Calculated properties

* Ta2NbAsP2 in Cc: LDA volume per atom 15.8 Å³/atom
* RbCl2F in P4/mmm: GGA-PBEsol static εr 47.0
* TiMnAlGa in I4/mmm: PBEsol+DMFT largest long-lived d-shell local moment in the paramagnetic state 2.471 Bohr magnetons, largest unscreened (instantaneous) d-shell local moment 2.906 Bohr magnetons
* Cd2HfO4 in C2/m, (001) biaxial strain, ε∥ = +2.25%, ε⊥ = 0: PET-MAD-S 1.6 (machine-learned potential) (remark: without LO-TO splitting) ω_max(Γ) 669 1/cm
* Sr2YAuO6 in Fm-3m: LDA (remark: doubtful) average electron effective mass 0.46 m0
* scheelite-type CaMoO4, -0.5% equibiaxial strain in (110): HSE computed bandgap energy 5.04 eV; vs measured: unstrained CaMoO4 (tetragonal scheelite, I41/a): band gap 4.5 eV (single crystal, optical absorption)
* LiCdAlS3 in Cm: r²SCAN formation energy per atom -1.25 eV/atom
* Pt5Sn in P-62m: optB86b-vdW N(E) within ~0.2 eV of EF 0.835 states/eV per atom
* In8P7As in F-43m: GGA-PBEsol (remark: without LO-TO splitting) ω_max(Γ) 322 1/cm
* In4SSe3Te2 in R3m: rVV10 (remark: without LO-TO splitting) ω_max(Γ) 221 1/cm
* LaNi3Cu2 in P6/mmm, (0001) biaxial strain, ε∥ = +2.4%, ε⊥ = 0: HISS N(E) within ~0.2 eV of EF 0.292 states/eV per atom, E(ε) − E(0) 14.22 meV atom⁻¹, average of the two in-plane principal stresses (tension taken as positive) 6.154 GPa
* B6P2AsSb3 in P3m1: r²SCAN (remark: without LO-TO splitting) ω_max(Γ) 775 1/cm